DFT-r2SCAN predicts that MgZn3O4 (space group Cmc21) has a reciprocal of the direction-averaged inverse hole effective mass of 0.830 m0.
PBE+D3 gives PbSb2O6-type calcium metaantimonate (11-20) (space group P-31m) (thickness t = 5.3 Å) a VBM depth below vacuum of 7.26 eV.
DFT-PBEsol gives epsilon-bismuth oxide (001) (thickness t = 8.4 Å) an average nearest-neighbor distance of 2.108 angstrom, a slab thickness between the outermost nuclei of 7.764 angstrom and a min. internuclear distance of 2.054 angstrom.
rSCAN predicts that MoSeTe (space group R3m) has a calculated band-gap energy of 0.65 eV.
PET-MAD-S 1.6 (machine-learned potential) gives ordered AlP<sub>0.2</sub>As<sub>0.8</sub> (space group I-4m2) (remark: without LO-TO splitting) a maximum zone-center phonon frequency (no LO-TO splitting) of 441 1/cm.
DFT-PBE predicts that ordered CrP<sub>0.5</sub>As<sub>0.5</sub> (100) (space group Pmn2<sub>1</sub>) (thickness t = 9.3 Å) (remark: doubtful) has a calculated band-gap energy of 0.00 eV.
DFT-PBEsol gives BrF<sub>2</sub>NTi<sub>2</sub> (space group Pmmm) a length of lattice vector a of 3.105 angstrom, a lattice constant b of 3.900 angstrom and a cell length c of 6.973 angstrom.
SevenNet-l3i5 (machine-learned potential) gives intermetallic Ru<sub>3</sub>Ga (0001) (space group P6<sub>3</sub>/mmc) (thickness t = 8.7 Å) a surface energy σ of 1.90 J/m².
In the lab, FeAlF5 (Immm) shows a volume of 11.71 Å³/atom (diffraction). DFT (LDA) predicts that FeAlF5 (space group Immm) has a volume of 11.2 Å³ per atom.
SevenNet-l3i5+D3(BJ) (machine-learned potential) predicts that BiS<sub>2</sub>Sb<sub>3</sub>Te<sub>4</sub> (space group Cm) has a B<sub>0</sub> of 38 GPa.
DFT-PBEsol gives a neutral S-on-Co antisite (S<sub>Co</sub>) in costibite cobalt antimony sulfide (24-atom simulation cell) an average outward breathing displacement of the defect's nearest neighbours of 0.213 angstrom and a largest displacement of a host atom of 0.246 angstrom.
PET-MAD-S 1.6 (machine-learned potential) gives AlAs<sub>2</sub>In<sub>2</sub>P (010) (space group Cm) (thickness t = 6.3 Å) a surface energy σ of 0.74 J/m².
Measurements on ZnGeP2 (I-42d) find an electron affinity of 3.5 eV. r2SCAN+D3(BJ) gives chalcopyrite-type zinc germanium phosphide (110) (thickness t = 3.9 Å) an electron affinity of 4.42 eV.
MACE-MPA-0 (machine-learned potential) gives BaCaSn2O6 (space group Fm-3m) a B<sub>0</sub> of 143 GPa.
As measured, NaI (rocksalt, Fm-3m) has a bulk modulus of 15.1 GPa (293 K). RPBE gives NaI (space group F-43m) a B<sub>0</sub> of 11 GPa.
DFT-r2SCAN gives ordered Rb<sub>0.5</sub>K<sub>0.5</sub>H (11-20) (space group R-3m) (thickness t = 8.3 Å) a VBM depth below vacuum of 3.49 eV.